monoclinic Mg2ZnCd3O6 (Cm) | PBE+D3 | E_f -1.77 eV per atom
tetragonal Rb2TeBr5Cl (I4mm) | LDA | E_f -1.36 eV per atom
matlockite-type PbFBr | PBEsol | E_f -1.72 eV per atom
SiS2, sheet | PBEsol (remark: doubtful: it includes the strain energy of another functional's geometry) | E_f -0.67 eV per atom
monoclinic MgZn3O4 (Cm) | PBE+D3(BJ) | E_f -1.78 eV per atom
rhombohedral Cd2Zn2TeSe3 (R3m) | PBEsol | E_f -0.53 eV per atom
3R-MoSSe (R3m), sheet, 1 layer | PET-MAD-S 1.6+D3(BJ) (machine-learned potential) | E_f -0.82 eV per atom
monoclinic SnSi2GeO8 (Pm) | revTPSS (remark: doubtful: it includes the strain energy of another functional's geometry) | E_f -2.15 eV per atom
demicheleite-(Br) (BiSBr) (Pnma) | PBE+D4 (remark: doubtful: it includes the strain energy of another functional's geometry) | E_f -0.76 eV per atom [measured: formation enthalpy -168 kJ/mol (give or take 0.02, at 298 K, from decomposition pressures)]
orthorhombic Si2CGe (Pmn2_1) | PET-OMAD-S (machine-learned potential) | E_f 0.12 eV per atom
orthorhombic LaSO (Cmce) | PBEsol | E_f -2.73 eV per atom
monoclinic HfZrGe2O8 (P2) | SevenNet-0 (machine-learned potential) | E_f -2.49 eV per atom
tetragonal SnP | PET-OMAD-S (machine-learned potential) | E_f -0.07 eV per atom
MgZnCd4O6 (C2) | PBEsol | E_f -1.36 eV per atom
monoclinic HfSnS4 (C2/m), sheet, 1 layer | PBE+D3(BJ) | E_f -0.99 eV per atom
Ta3In5 (Im-3m) | PW91 (remark: doubtful: it includes the strain energy of another functional's geometry) | E_f 0.51 eV per atom
vacancy-ordered double perovskite Rb2TeCl6 (Fm-3m) | LDA (remark: doubtful: it includes the strain energy of another functional's geometry) | E_f -1.46 eV per atom [measured: formation enthalpy -1237 kJ/mol (single crystal, 298 K)]
orthorhombic YRe2GeC (Cmcm) | r²SCAN | E_f -0.38 eV per atom
monoclinic Ge2Hf3SiN8 (Pm) | LAK (remark: doubtful: it includes the strain energy of another functional's geometry) | E_f -1.05 eV per atom
trigonal PbBrI (P3m1), sheet, 1 layer | rev-vdW-DF2 | E_f -0.97 eV per atom
cubic Ba2LaPO6 (Fm-3m) | RPBE | E_f -2.56 eV per atom
orthorhombic MoCr3B4 (Amm2) | PBEsol | E_f -0.54 eV per atom
hexagonal CoCu (P-6m2) | MACE-MPA-0 (machine-learned potential) | E_f 0.15 eV per atom
TiMoWReS8 (Pmm2) | PET-OMAD-S (machine-learned potential) (remark: doubtful: it includes the strain energy of another functional's geometry) | E_f -0.86 eV per atom